1. TiNbGaC [P-6m2]: DFT-LDA heat of formation -0.77 eV per atom
2. orthorhombic B4FeHf [Cmmm], (110)-oriented surface, 11.1 Å film: DFT-LDA N(E) within ~0.2 eV of E_F 0.473 states/eV per atom
3. CaGa3Al [I4mm]: r2SCAN meta-GGA cell parameter a 4.343 Å, c 10.70 Å, crystal density 4.544 g/cm3, mean NN distance 2.687 Å, shortest interatomic distance d_min 2.481 Å
4. TiNb3CN3 [R3m]: PET-MAD-S 1.6 (machine-learned potential) average volume per atom 10.7 Å³ per atom
5. CaPtSn [P-62m], (10-10) surface, 12.7 Å film: HSE06 hybrid DFT work function φ 3.03 eV
6. tetragonal Hf2MoPt [P4/mmm], neutral Pt on the Hf site, 32-atom cell: GGA-PBEsol N(E) within ~0.4 eV of E_F 0.711 states/eV per atom
7. tetragonal CaGaZn3 [I4mm], (100)-oriented surface, 4.2 Å film: HSE06 hybrid DFT (remark: doubtful: it includes the strain energy of another functional's geometry) surface energy σ 0.94 J/m2
8. L12 FePt3, Li atom occupying a Pt lattice site, 1 in 24: PBEsol+DMFT (remark: not the ground state) largest long-lived d-shell local moment in the paramagnetic state 2.871 Bohr magnetons, maximum equal-time d-shell moment 3.019 Bohr magnetons
9. monoclinic AgPdSr2 [P21/m], neutral O interstitial, 32-atom cell: r2SCAN meta-GGA N(E) within ~0.4 eV of E_F 0.405 states/eV per atom
10. hexagonal SrTe [P63/mmc], (10-10)-oriented surface, 4.0 Å film: PBEsol+D3(BJ) EA 2.68 eV [experiment: SrTe (Fm-3m): electron affinity = 2.4 eV (temperature dependence of conductivity and thermionic emission)]
11. orthorhombic N2ScTi2 [Immm], (100)-oriented surface, 9.3 Å film: PET-MAD-S 1.6 (machine-learned potential) surface energy σ 2.73 J/m2
12. ScCuS2 [P3m1]: RS-DDH theoretical electronic band gap 1.81 eV [experiment: band gap = 2.05 eV (powder, diffuse reflection spectroscopy)]